Compound, Space group, System, Theory, Result, experimental value
CrLi₃F₆, R3, -, r²SCAN+U, cell volume per atom 9.7 A^3/atom, -
InAl2N3, Cmc21, -, r²SCAN+rVV10, ΔEf -1.17 eV per atom, -
Zr₃Cs₂O₇, P-1, -, HSE06, calculated band-gap energy 5.64 eV, -
ScMgKTe₃, Cmcm, -, r2SCAN, cell volume per atom 32.8 A^3/atom, -
RbTaP₂O₈, C2/c, -, r2SCAN, volumetric mass density 3.97 g/cm^3; decomposition energy (negative if stable) -17 meV atom⁻¹; energy of cohesion 5.86 eV per atom, -
K4BeSb2, R-3m, element: K, "PBEsol, harmonic", "wavenumber of the softest Γ-point optical mode from DFT-PBEsol (negative when imaginary) 28 1/cm; highest Γ-point phonon frequency without LO-TO splitting (PBEsol) 711 1/cm; lowest phonon frequency at cell-doubling q-points (PBEsol, negative if imaginary) 13 1/cm; GGA-PBEsol frequency of the leading phonon instability (negative, 0 if absent) 0 1/cm; maximum phonon frequency (PBEsol) 721 1/cm; average phonon frequency (PBEsol) 130 1/cm", -
TlH2PO4, Pca21, -, r²SCAN+rVV10, cell volume per atom 12.7 A^3/atom, TlH2PO4 (P21/c): volume 13.16 Å³/atom (diffraction)
SnCu₂PbTe₃, Pnma, -, r²SCAN+rVV10, volumetric mass density 6.92 g/cm^3; decomposition energy (negative if stable) 100 meV atom⁻¹; energy of cohesion 3.34 eV per atom, -
V₂MgAg₂BaO₈, P-3, -, r2SCAN, conduction-band effective mass 8.74 m0, -
Ti₂LaLiO₆, Cmmm, -, r2SCAN, volumetric mass density 4.77 g/cm^3; decomposition energy (negative if stable) 46 meV atom⁻¹; energy of cohesion 6.51 eV per atom, -
PbSr₂Na₂O₅, P-1, -, PBEsol, fully quasi-harmonic average linear thermal expansivity at 300 K using the PBEsol functional 17.2 ppm/K; fraction of the positive thermal expansion canceled by negative-Grüneisen modes at 300 K (PBEsol) 0.0 %, -
VNa₃SeS₃, Cc, -, r²SCAN+rVV10, volumetric mass density 2.76 g/cm^3; decomposition energy (negative if stable) 17 meV atom⁻¹; energy of cohesion 3.72 eV per atom, -